MACE-MPA-0+D3(BJ) (machine-learned potential) gives K4IrO4 (I4/m) (remark: without LO-TO splitting) a highest zone-center phonon of 645 cm-1.
In the lab, ZrO2 (tetragonal, P42/nmc) shows a mean surface energy of 0.9 J/m² (powder, nanostructure, surface enthalpy, nanocrystalline, area from XRD crystallite size, oxide melt solution calorimetry). DFT (PBEsol) gives the (100) surface of ZrO2 (P42/nmc) (5.4 Å film) (remark: doubtful: it includes the strain energy of another functional's geometry) a surface energy of 1.8 J/m2.
DFT (PBE) gives a neutral In interstitial in InAlN2 (Cm) (36-atom cell, from the pure elements) a formation energy of 7.7 eV.
PET-OMat-S (machine-learned potential) gives orthorhombic VScGe2 (#31) a volume of 17 Å³/atom.
HSE06@PBE predicts that the (11-20) surface of trigonal Ga2PAs (#156) (7.8 Å slab) has an ionization potential of 5.7 eV.
DFT (PBEsol) gives orthorhombic CuLuSrS3 (#63) a calculated widest gap near the Fermi level of 1.175 eV and a calculated gap between filled and empty levels of 1.175 eV.
In the lab, ZnMgO2 (alloy, P63mc) shows a band gap of 4.5 eV (film). PBE0@PBE gives the (11-20) surface of rhombohedral ZnMgO2 (#166) (6.0 Å slab) a calculated band gap of 3.5 eV.
PW91 gives the (0001) surface of chi-Co3W (8.2 Å slab) a magnetic moment of 0.3 μB/atom.
DFT (PBEsol) predicts that a Se-for-P substitution (SeP) in tetragonal IrLaP (#109) (1 in every 10 substituted) has a lattice constant a of 4.123 Å, a lattice constant c of 14.29 Å, a mean distance from the doped site to its 3 nearest neighbours of 2.556 Å and a change in volume per atom of 0.809 %.
DFT (PBEsol) gives tetragonal ZnMg4O5 (#139) a volume of 9 Å³/atom.
DFT (PBEsol) predicts that the (111) surface of L12 Ni3Pt (#221) (8.3 Å slab) has a mean distance to the nearest neighbour of 2.505 Å, a distance between the film's outermost nuclei of 6.251 Å and a shortest distance between two atoms of 2.487 Å.
optB88-vdW predicts that Cu substituting for Fe in C15 ZrFe2 (Fd-3m) (1 in 16) has a density of states within about 0.4 eV of the Fermi level of 1.060 states/eV per atom, a spin polarisation near the Fermi level of -17.23 %, a net spin moment of the cell of 18.84 μB and a largest spin moment on one atom of 1.573 μB.
DFT (PBEsol) predicts that a neutral Ag vacancy (VAg) (next to 3 Br and 3 Cl) in trigonal LiAg2Cl2Br (#156) (24-atom simulation cell) has a mean outward shift of the defect site's first shell of neighbours of -0.004 Å and a largest shift of a host atom of 0.161 Å.
DFT (PBE) predicts that trigonal AlInCO (#156) has a density of states within about 0.2 eV of the Fermi level of 0.136 states/eV per atom.
DFT (PBE) gives Ga2NAs (P3m1) a lattice constant a of 3.630 Å and a lattice constant c of 6.098 Å.
LAK predicts that LaYScTl9 (P3m1) has a density of states within about 0.4 eV of the Fermi level of 0.493 states/eV per atom.
PBE+D3(BJ) gives an ultrathin sheet of black As (1-layer-thick film) a cleavage energy of 0.6 J/m2.
MACE-MPA-0+D3(BJ) (machine-learned potential) predicts that monoclinic Sb4S3Te3 (#8) has a bulk modulus of 44 GPa.
DFT (PBEsol) gives the (001) surface of B20 MnSi (8.9 Å slab) a surface energy of 2.4 J/m2.
DFT (r2SCAN) gives orthorhombic NbTaTiC3 (#44) a density of states within about 0.4 eV of the Fermi level of 0.294 states/eV per atom.
When MgO (Fm-3m) is measured, the mean surface energy is 1 J/m² (298 K). DFT (PBEsol) gives the (110) surface of MgO (Fm-3m) (6.0 Å film) a surface energy of 2.3 J/m2.
DFT (PBEsol) predicts that the (11-20) surface of trigonal CuAgI2 (#156) (6.5 Å slab) has an electron affinity of 3.4 eV.
DFT (PBEsol) predicts that cubic NbTa3 (#225) has a bulk modulus of 202 GPa.
DFT (PBE) predicts that the (11-20) surface of trigonal Al3NiPt (#156) (4.2 Å slab) has a calculated band gap of 0.0 eV.
GLLB-SC predicts that an ultrathin sheet of monoclinic ZrHfS4 (#12) (1-layer-thick film) has a hole mass (harmonic mean over directions) of 0.309 m_e.
DFT (PBEsol) gives the (100) surface of Ga3P2As (I-4m2) (5.8 Å film) a mean distance to the nearest neighbour of 2.363 Å, a distance between the film's outermost nuclei of 4.490 Å and a shortest distance between two atoms of 2.334 Å.
DFT (PBEsol) gives trigonal AlInPSb (#156) a lowest optical phonon at the zone centre (negative if imaginary) of 45.52 cm⁻¹.
DFT (PBE) gives the (11-20) surface of hexagonal ZrHf (#187) (6.4 Å slab) a mean distance to the nearest neighbour of 3.013 Å, a distance between the film's outermost nuclei of 4.524 Å and a shortest distance between two atoms of 3.011 Å.
revTPSS gives a (10-10) thin film of CdTe (thickness: approx. 12 Å) a calculated band gap of 1.5 eV.
DFT (PBE) predicts that PdNiSi (P31m) has a lattice constant a of 6.151 Å and a lattice constant c of 3.508 Å.
DFT (LDA) predicts that TiPdGe (P-62m) has a density of states within about 0.4 eV of the Fermi level of 0.634 states/eV per atom.
DFT (PBEsol) gives the (100) surface of AuCuAl4 (I422) (9.2 Å film) a surface energy of 1.3 J/m2.